Fe-Co compound Fe4Co3 (space group #166), pressurized to 2.5 GPa
functional: PW91
total magnetic moment per atom: 2.09 μ_B/atom

hafnium zirconium sulfide (HfZr3S8) (space group #215)
functional: DFT-r2SCAN
remark: doubtful
hole conductivity effective mass (directional harmonic mean): 0.857 m₀

Al2PAs (space group #160), (0001) biaxial strain, ε = -3%
functional: GFN1-xTB (tight binding)
strain energy: 18.68 meV atom⁻¹
average in-plane stress (tensile positive): -4.864 GPa

Ga2PAs (space group #156), +4.5% (0001) biaxial strain, out-of-plane dimension fixed
functional: DFT-r2SCAN
average nearest-neighbor distance: 2.434 Å
shortest bond length from Ga to its first coordination sphere: 2.386 Å
maximum first-shell bond length around gallium: 2.507 Å

Ag3AsO4 (space group #218)
functional: SevenNet-l3i5 (machine-learned potential)
enthalpy of formation: -0.62 eV/atom
experiment: formation enthalpy -634.3 kJ/mol (298 K)

Sr2RuNbO6 (space group P4/mmm)
functional: DFT-PBEsol
atomic volume: 12.5 Å³ per atom

lanthanum silver hafnium oxide (LaAgHf2O6) (space group #123)
functional: DFT-PBE
atomic volume: 13.8 Å³ per atom

Cu4OS (space group #215), under uniaxial strain of -2% in the [111] direction
functional: DFT-PBE
remark: doubtful
uniaxial stress (tension positive): -0.281 GPa

HfZr2TiO8 (space group Pm), -2.25% biaxial strain in the (100) plane
functional: DFT-PBEsol
atomic volume: 10.8 Å³ per atom

Cu2InAlO4 (space group P-3m1)
functional: HSE03
calculated Eg^dir: 2.912 eV

Ba2PbHf3O9 (space group P4/mmm)
functional: SevenNet-0 (machine-learned potential)
compression modulus: 164 GPa

AlN (space group F-43m)
functional: GW (G₀W₀@PBE)
calculated electronic band gap: 4.69 eV
experiment: band gap 5.34 eV (zincblende)

TiSiC2 (space group P3m1)
functional: DFT-PBEsol
calculated Eg^dir: 0.671 eV

rock-salt InN, lattice fixed to that of HfN
functional: DFT-PBE
remark: doubtful
compression modulus: 250 GPa
experiment: unstrained InN (rocksalt, Fm-3m): bulk modulus 170 GPa

magnesium iridium arsenide (MgIrAs2) (space group #160), pressurized to 4.5 GPa
functional: DFT-PBE
atomic volume: 22.7 Å³ per atom

MnP-type NiSi (space group Pnma), +2% uniaxial strain along [001]
functional: DFT (LDA)
density of electronic states g(E) within roughly 0.2 eV on either side of the Fermi level: 0.311 states/eV per atom

sodium cesium telluride (NaCsTe) (space group #129)
functional: DFT (LDA)
remark: without LO-TO splitting
highest-frequency Γ mode without LO–TO splitting: 179 1/cm

cobalt zirconium silicide (Co4Zr4Si7) (space group #139)
functional: DFT-PBE
largest single-site spin moment (m_max): 0.000 μ_B

Fe3Pd4Pt (space group I4/mmm)
functional: EAM (force field)
remark: without LO-TO splitting
highest-frequency Γ mode without LO–TO splitting: 238 1/cm

PtPd2NiSi4 (space group Pm), -2.4% biaxial strain in the (001) plane
functional: DFT-PBE
density of electronic states g(E) within roughly 0.2 eV on either side of the Fermi level: 0.307 states/eV per atom
strain energy: 13.08 meV atom⁻¹
average in-plane stress (tensile positive): -6.034 GPa

cadmium mercury fluoride (Cd2HgF6) (space group #164)
functional: DFT-PBEsol
elastic stiffness c33: 128.6 GPa
elastic stiffness c44: 36.62 GPa
isotropic Poisson ratio (VRH): 0.388
polycrystalline longitudinal sound velocity: 4.351 km s⁻¹
vt (polycrystal): 1.861 km s⁻¹
Debye temperature (elastic): 263.2 K

WMoSe6 (space group Pmma)
functional: PBE+D3(BJ)
unit-cell parameter a: 9.241 Å
length of lattice vector b: 9.203 Å
lattice parameter c: 6.036 Å
volumetric mass density: 4.876 g/cm3
average nearest-neighbor distance: 2.345 Å
shortest bond length from Mo to its first coordination sphere: 2.245 Å

zirconium titanium silicide (ZrTi3Si8) (space group #38), under uniaxial strain of -0.8% in the [010] direction
functional: DFT-PBEsol
density of electronic states g(E) within roughly 0.4 eV on either side of the Fermi level: 0.280 states/eV per atom
strain energy: 0.712 meV atom⁻¹
uniaxial stress (tension positive): -1.790 GPa

Gd-La-Ag-Sn compound GdLaAg4Sn4 (space group #99), (110) biaxial strain, ε = +2%
functional: DFT-PBEsol
unit-cell parameter a: 4.471 Å
lattice parameter c: 12.00 Å
volumetric mass density: 8.333 g/cm3
average nearest-neighbor distance: 2.838 Å
shortest bond length from Ag to its first coordination sphere: 2.628 Å
maximum first-shell bond length around silver: 2.834 Å

lithium vanadium oxide (Li8VO6) (space group #148), pressurized to 2.5 GPa
functional: DFT-r2SCAN
total magnetic moment per atom: 0.07 μ_B/atom

titanium palladium germanide (TiPdGe) (space group #189), (0001) biaxial strain, ε = -3%
functional: DFT-PBEsol
atomic volume: 14.9 Å³ per atom
experiment: unstrained TiPdGe (P-62m): volume 15.52 Å³/atom (293 K, diffraction)

β-tridymite SiO2 (space group #194), (0001) biaxial strain, ε = +2%
functional: non-SCC DFTB (tight binding)
atomic volume: 16.6 Å³ per atom
experiment: unstrained SiO2 (P63/mmc): volume 15.23 Å³/atom (diffraction)

Pb4Sb2S5Te2 (space group #166), under uniaxial strain of -1.6% in the [1-100] direction
functional: vdW-DF-cx
strain energy: 1.402 meV atom⁻¹
uniaxial stress (tension positive): -1.006 GPa

tungsten molybdenum nitride (WMo3N4) (space group #10), under uniaxial strain of -1% in the [010] direction
functional: DFT-PBEsol
atomic volume: 9.8 Å³ per atom

tungsten phosphide (WP) (space group #187), pressurized to 2.5 GPa
functional: LAK
density of electronic states g(E) within roughly 0.2 eV on either side of the Fermi level: 0.357 states/eV per atom
mean magnitude of the group velocity on the Fermi surface: 7.077 10⁵ m/s

BePb2S2Se (space group P3m1)
functional: GLLB-SC
CBM effective mass: 0.66 m₀

Co3NiSi4 (space group R3), -1% biaxial strain in the (0001) plane
functional: GFN1-xTB (tight binding)
strain energy: 1.636 meV atom⁻¹
average in-plane stress (tensile positive): -2.339 GPa